Computed values

- Cu3Nb2O8 (No. 2): HSE06 hybrid DFT (remark: not the ground state) calculated energy gap between occupied and unoccupied states 2.864 eV, max. atomic spin moment m_s 0.740 μ_B; vs lab value: ordered moment = 0.89 μB (triclinic, polar helicoidal magnetic phase, powder, for Cu, 1.6 K)
- MnHgTe2 (No. 166): DFT-LDA net magnetic moment μ 0.8 μB/atom
- Ti2Ag5 (No. 139), (110)-oriented surface, 8.2 Å film: DFT (PBEsol) density of states N(E) averaged over approximately E_F ± 0.2 eV 0.757 states/eV per atom
- Ru3NiAl6 (No. 38), neutral Ru vacancy (next to 9 Al, 4 Ni and 1 Ru), 30-atom cell: DFT (PBEsol) density of states N(E) averaged over approximately E_F ± 0.4 eV 0.307 states/eV per atom
- cubic perovskite SrSiO3, Ti-on-Sr substitution, 1 in 8: DFT (PBEsol) substitutional energy 4.1 eV
- CaAgAsO4 (I-4), K substituting for Ca, 1 in 4: HSE06 hybrid DFT calculated widest band gap in the vicinity of the Fermi level 2.014 eV, calculated energy gap between occupied and unoccupied states 1.230 eV, total spin moment m_s of the cell 1 μ_B, max. atomic spin moment m_s 0.512 μ_B
- Pb3S2Se (No. 11): LAK (remark: doubtful: it includes the strain energy of another functional's geometry) formation enthalpy -0.7 eV per atom
- ordered ZnS0.5Se0.5 (No. 26), neutral interstitial Cu, 32-atom cell: DFT (PBEsol) calculated widest band gap in the vicinity of the Fermi level 1.239 eV, calculated energy gap between occupied and unoccupied states 0.000 eV
- KMg4Sb3 (No. 123), neutral Sb vacancy (8-fold site), 32-atom cell: r2SCAN meta-GGA mean outward relaxation of the nearest neighbours around the defect -0.137 angstrom, maximum change in position of a host atom 0.157 angstrom
- Hf3AuCu2Zn3 (No. 157), Zr-on-Hf substitution, 1 in 9: r2SCAN meta-GGA lattice parameter a 6.954 angstrom, length of lattice vector c 3.529 angstrom, mean dopant-site bond length (CN = 11) 2.896 angstrom, change in average atomic volume 0.299 %
- LaCu2GaGe (No. 107): SG4 density of states N(E) averaged over approximately E_F ± 0.4 eV 0.385 states/eV per atom
- CaMgSi2P4 (No. 82): r2SCAN meta-GGA calculated direct gap E_g,dir 1.502 eV
- LiNbO2 (No. 194), Pb-on-Nb substitution, 1 in 8: DSH calculated energy gap between occupied and unoccupied states 0.000 eV, total spin moment m_s of the cell 1 μ_B, max. atomic spin moment m_s 0.089 μ_B
- Cd4ZnHgS6 (No. 8): Stillinger-Weber (force field) isotropic aggregate V_S 2.609 km/s, Debye temperature from elastic wave velocities 299.5 K
- ordered NbW0.5Mo0.5Si4 (No. 35), neutral Nb vacancy (site 1 of 2), 36-atom cell: r2SCAN meta-GGA mean outward relaxation of the nearest neighbours around the defect -0.051 angstrom, maximum change in position of a host atom 0.090 angstrom
- Na2CN2 (No. 12): HSE12s average volume per atom 13 Å³ per atom
- CsB2TaO6 (No. 31), Hf-on-Ta substitution, 1 in 4: r2SCAN meta-GGA lattice parameter a 7.578 angstrom, unit-cell parameter b 4.014 angstrom, length of lattice vector c 9.849 angstrom, mean dopant-site bond length (CN = 6) 2.057 angstrom, change in average atomic volume 2.405 %
- CrSnO4 (No. 119), (100)-oriented surface, 5.7 Å film: r2SCAN+rVV10 E_vac − E_VBM 5.5 eV
- MgMn2F6 (No. 148): HSE06 hybrid DFT formation enthalpy -3.1 eV per atom
- Cu5In (No. 189), (10-10)-oriented surface, 4.0 Å film: HSE06 hybrid DFT (remark: doubtful: it includes the strain energy of another functional's geometry) specific surface energy 1.4 J/m2
- In5Ga2Sn4 (No. 12), neutral In vacancy (9-fold site), 33-atom cell: HSE06 hybrid DFT density of states N(E) averaged over approximately E_F ± 0.4 eV 0.415 states/eV per atom
- Ta5W4Pd (No. 123): PBEsol+DMFT largest long-lived d-shell local moment in the paramagnetic state 0.041 μ_B, maximum equal-time d-shell moment 0.847 μ_B
- Y4N3 (No. 166), (11-20)-oriented surface, 8.6 Å film: r2SCAN+D3(BJ)-ATM calculated VBM–CBM gap 0.0 eV
- LaYSbO2 (No. 107), (100)-oriented surface, 5.9 Å film: HSE06 hybrid DFT WF 3.0 eV
- LaCaAu2Ga2 (C2/m): DFT (PBEsol) density of states N(E) averaged over approximately E_F ± 0.4 eV 0.641 states/eV per atom
- ordered Sb2Se0.5Te2.5 (No. 8), I-on-Te substitution (site 3 of 5), 1 in 15: PET-OMAD-S+D3(BJ) (machine-learned potential) substitutional energy -0.5 eV
- orthorhombic Ti3Sn: DFT (PBEsol) formation enthalpy -0.4 eV per atom
- YbGa2Al2 (No. 139), (100)-oriented surface, 4.1 Å film: HSE06 hybrid DFT WF 4.1 eV
- NiAsS (No. 29), (010)-oriented surface, 11.2 Å film: DFT-LDA calculated VBM–CBM gap 0.0 eV
- Ba3SrNb2O9 (No. 164), Si-on-O substitution (6-fold site), 1 in 18: BLYP (remark: doubtful: it includes the strain energy of another functional's geometry) substitutional energy 8.1 eV
- Sn3CuO4 (No. 38), ultrathin sheet, 1 layer: HSE06 hybrid DFT density of states N(E) averaged over approximately E_F ± 0.2 eV 0.068 states/eV per atom
- LaZnSi (P-6m2), Li substituting for Zn, 1 in 8: r2SCAN meta-GGA lattice parameter a 4.232 angstrom, length of lattice vector c 4.389 angstrom, mean dopant-site bond length (CN = 3) 2.463 angstrom, change in average atomic volume 0.282 %